First-principles data

r²SCAN+U+rVV10 run on AgPdMoCl6 (P312) finished: calculated band gap Eg = 1.28 eV
DFT-r2SCAN run on Li4Ni3MnO8 (R-3m, #166) finished: volume per atom = 8.4 Å3/atom
r²SCAN+rVV10 run on K3Th2Cl9 (P6_3/mmc, #194) finished: volume per atom = 31.7 Å3/atom
r²SCAN+rVV10 run on HfNBr (P4/nmm, #129) finished: volume per atom = 19.0 Å3/atom; vs measured: HfNBr (Pmmn): volume = 21.12 Å³/atom (diffraction)
r²SCAN+U run on Ni7O8 (P4/mmm, #123) finished: E_f = -1.10 eV atom⁻¹
r²SCAN+rVV10 run on BaTiF6 (R-3m, #166) finished: theoretical density = 4.43 g/cm^3, signed distance to the hull of all other phases (positive above) = -99 meV per atom, cohesive energy (E_coh) = 5.57 eV atom⁻¹
r²SCAN+rVV10 run on Hg2TeAt2 (P3, #143) finished: theoretical density = 7.44 g/cm^3, signed distance to the hull of all other phases (positive above) = 94 meV per atom
DFT-r2SCAN run on ScPd2Si2 (I4/mmm, #139) finished: volume per atom = 16.0 Å3/atom
DFT-PBEsol run on UPt2Ge2 (P4/nmm, #129) finished: net magnetic moment μ = 0.00 Bohr magnetons per atom
DFT (LDA) run on HfPtCu (Cmcm), compare: elements finished: volume in the local-density approximation = 15.72 Å3/atom, LDA formation energy = -0.765 eV atom⁻¹
HSEsol run on CsNbI4Cl2 (C2, #5) finished: calculated smallest direct gap = 1.34 eV, theoretical density = 3.92 g/cm^3
DFT-r2SCAN run on Li5Mn2N4 (P-42m, #111) finished: maximum local magnetic moment = 3.86 μ_B, saturation magnetization = 0.00 T